Computed values

When a freestanding sheet of SnSe2 is calculated with HSE06@PBE, the calculated VBM–CBM gap is 1.37 eV.

We ran HSE06@PBE on a freestanding sheet of CdCl2 (bilayer, one layer rotated by 180°, Cl directly above Cd) and found that its calculated VBM–CBM gap is 5.09 eV.

We ran rSCAN on TiVCo4Sn2 [P4/mmm, #123] (m/n superlattice, m = 1, n = 1) and found that its calculated VBM–CBM gap is 0.00 eV.

We ran DFT-LDA on PbHfO3 [P4mm, #99] and found that its calculated VBM–CBM gap is 2.19 eV. Measurements on PbHfO3 (perovskite, Pbam) find a band gap of 3.4 eV (optical measurement).